At the r2SCAN level, Cr3Mo4TiN8 (space group P3m1, no. 156) (-4.5% biaxial strain in the (0001) plane) shows a lattice parameter a of 2.681 angstrom, a lattice parameter c of 22.31 angstrom, a density of 8.369 g/cm³, a mean nearest-neighbour distance of 2.058 angstrom, a d_min(Ti–first shell) of 2.100 angstrom and a d_max from Ti to its first coordination shell of 2.112 angstrom.
According to PBE, Ga2VLi3As3 (space group C2/c, no. 15) has a lattice parameter a of 13.77 angstrom, a cell length b of 6.235 angstrom, a lattice parameter c of 8.629 angstrom and a conventional unit-cell parameter β of 112.9 °.
According to PBEsol, In3PSb2 (space group P3m1, no. 156) has a lattice parameter a of 4.459 angstrom, a lattice parameter c of 10.96 angstrom, a density of 5.447 g/cm³ and a mean nearest-neighbour distance of 2.682 angstrom.
At the r2SCAN level, SnCdSiGeO7 (space group P1, no. 1) shows a lattice parameter a of 4.758 angstrom, a cell length b of 5.487 angstrom, a lattice parameter c of 5.522 angstrom, a density of 5.363 g/cm³, a mean nearest-neighbour distance of 1.757 angstrom and a d_min(O–first shell) of 1.610 angstrom.
At the PBEsol level, Sc2InBN4 (space group Cm, no. 8) (+0.75% biaxial strain in the (010) plane) shows a lattice parameter a of 11.48 angstrom, a cell length b of 3.403 angstrom, a lattice parameter c of 5.780 angstrom, a density of 4.544 g/cm³, a mean nearest-neighbour distance of 1.834 angstrom and a d_min(Sc–first shell) of 2.015 angstrom.
According to PBE, Co4Mn4V4Pr (space group I4/mmm, no. 139) has a lattice parameter a of 8.490 angstrom and a lattice parameter c of 4.818 angstrom.
According to PBE+U, MnNiPO5 (space group C2/c) has a lattice parameter a of 7.869 angstrom, a cell length b of 7.515 angstrom, a lattice parameter c of 7.066 angstrom and a conventional unit-cell parameter β of 120.5 °.
At the PBEsol level, Mo5W2 (space group C2/m, no. 12) (-0.5% uniaxial strain along [001]) shows a lattice parameter a of 9.435 angstrom, a cell length b of 4.441 angstrom, a lattice parameter c of 5.178 angstrom, a density of 13.03 g/cm³, a mean nearest-neighbour distance of 2.705 angstrom and a d_min(Mo–first shell) of 2.704 angstrom.
According to PBEsol, A-type yttria (space group P-3m1, no. 164) has a lattice parameter a of 3.637 angstrom, a lattice parameter c of 5.783 angstrom, a density of 5.660 g/cm³, a mean nearest-neighbour distance of 2.257 angstrom, a d_min(O–first shell) of 2.185 angstrom and a d_max from O to its first coordination shell of 2.545 angstrom. Experimentally, Y2O3 (Ia-3) has a density of 5.033 g/cm³ (theoretical (fully dense) density).
At the rev-vdW-DF2 level, BiMnTe3 (space group C2/m, no. 12) shows a lattice parameter a of 7.328 angstrom, a cell length b of 12.52 angstrom, a lattice parameter c of 6.830 angstrom, a density of 7.179 g/cm³, a mean nearest-neighbour distance of 2.759 angstrom and a conventional unit-cell parameter β of 107.3 °.
At the PBEsol level, Ni3Sn2Bi2 (space group Cm) (at 9 GPa) shows a lattice parameter a of 12.10 angstrom, a cell length b of 4.023 angstrom, a lattice parameter c of 5.245 angstrom, a density of 11.21 g/cm³ and a mean nearest-neighbour distance of 2.561 angstrom.
At the r2SCAN level, ZrHfSe4 (space group R-3m, no. 166) (at 6 GPa) shows a lattice parameter a of 4.928 angstrom, a lattice parameter c of 17.69 angstrom, a density of 7.841 g/cm³ and a mean nearest-neighbour distance of 2.632 angstrom.
At the r2SCAN level, Pb2CrO5 (space group C2/m, no. 12) (+0.8% uniaxial strain along [100]) shows a lattice parameter a of 14.11 angstrom, a cell length b of 5.689 angstrom, a lattice parameter c of 7.163 angstrom, a density of 6.959 g/cm³, a mean nearest-neighbour distance of 1.890 angstrom and a d_min(Cr–first shell) of 1.640 angstrom. Experiment gives Pb2CrO5 (C2/m) a = 14.001, b = 5.675, c = 7.137 Å (on the paper's own axes). Experiment gives unstrained Pb2CrO5 (phoenicochroite, C2/m) a density of 7.073 g/cm³ (from unit cell, X-ray).
According to PBEsol, Pb4AuRh (space group I422, no. 97) has a lattice parameter a of 6.966 angstrom, a lattice parameter c of 5.775 angstrom, a density of 13.38 g/cm³, a mean nearest-neighbour distance of 2.954 angstrom, a d_min(Au–first shell) of 2.887 angstrom and a d_max from Au to its first coordination shell of 2.987 angstrom.
At the PBE level, zinc thioaluminate (ZnAl2S4) (space group Fd-3m, no. 227) shows a lattice parameter a of 10.09 angstrom, a density of 3.201 g/cm³, a mean nearest-neighbour distance of 2.375 angstrom, a d_min(Al–first shell) of 2.430 angstrom and a d_max from Al to its first coordination shell of 2.430 angstrom. In experiments on it, a = 9.988 Å (α, spinel) and the density is 3.29 g/cm³ (spinel, calculated from lattice parameter).
According to PBEsol, CuYK2I6 (space group Fm-3m, no. 225) has a lattice parameter a of 11.54 angstrom, a density of 4.292 g/cm³ and a mean nearest-neighbour distance of 3.068 angstrom.
At the PBE level, Hf3Cr2Ga6 (space group Pmmn) shows a lattice parameter a of 5.323 angstrom, a cell length b of 8.725 angstrom and a lattice parameter c of 7.730 angstrom.
According to PBE, Rb5Cl4I (space group P4/mmm, no. 123) has a lattice parameter a of 9.680 angstrom, a lattice parameter c of 4.209 angstrom, a density of 2.931 g/cm³, a mean nearest-neighbour distance of 3.391 angstrom, a d_min(Cl–first shell) of 3.317 angstrom and a d_max from Cl to its first coordination shell of 4.209 angstrom.
At the r2SCAN level, Ni2PdCoSi8 (space group Cm, no. 8) (at 3 GPa) shows a lattice parameter a of 12.70 angstrom, a cell length b of 3.803 angstrom, a lattice parameter c of 6.660 angstrom, a density of 5.306 g/cm³, a mean nearest-neighbour distance of 2.304 angstrom and a d_min(Si–first shell) of 2.278 angstrom.
According to LDA, rutile GeO2 (space group P42/mnm) (-0.8% biaxial strain in the (001) plane) has a lattice parameter a of 4.337 angstrom, a lattice parameter c of 2.878 angstrom, a density of 6.420 g/cm³, a mean nearest-neighbour distance of 1.870 angstrom, a d_min(Ge–first shell) of 1.870 angstrom and a d_max from Ge to its first coordination shell of 1.873 angstrom. Experiment gives unstrained GeO2 (rutile, P42/mnm) a = 4.403, c = 2.865 Å and a density of 6.26 g/cm³ (X-ray).
At the PBEsol level, AlHf (space group P-6m2, no. 187) (-2% uniaxial strain along [1-100]) shows a lattice parameter a of 2.990 angstrom, a lattice parameter c of 4.831 angstrom, a density of 8.971 g/cm³, a mean nearest-neighbour distance of 2.971 angstrom, a d_min(Hf–first shell) of 2.971 angstrom and a d_max from Hf to its first coordination shell of 3.068 angstrom. Measurements on unstrained AlHf (Bf type, Cmcm) find a density of 8.97 g/cm³ (powder, directly measured density).
At the PBE+D3(BJ) level, Ga4TeSeS2 (space group P3m1, no. 156) shows a lattice parameter a of 3.765 angstrom, a lattice parameter c of 15.84 angstrom, a density of 4.695 g/cm³ and a mean nearest-neighbour distance of 2.439 angstrom.
According to r2SCAN, W3Ta2CN4 (space group P-6m2, no. 187) (+2% biaxial strain in the (11-20) plane) has a lattice parameter a of 2.955 angstrom, a lattice parameter c of 14.67 angstrom, a density of 14.92 g/cm³, a mean nearest-neighbour distance of 2.197 angstrom, a d_min(Ta–first shell) of 2.225 angstrom and a d_max from Ta to its first coordination shell of 2.368 angstrom.
According to PBE, sodium iron arsenide (NaFeAs) (space group P4/nmm, no. 129) (+1% uniaxial strain along [001]) (remark: doubtful) has a lattice parameter a of 3.919 angstrom, a lattice parameter c of 6.962 angstrom, a density of 4.776 g/cm³, a mean nearest-neighbour distance of 2.558 angstrom, a d_min(Na–first shell) of 2.991 angstrom and a d_max from Na to its first coordination shell of 3.270 angstrom. Experiment gives unstrained NaFeAs (tetragonal, P4/nmm) a = 3.949, c = 7.04 Å (powder, diffraction).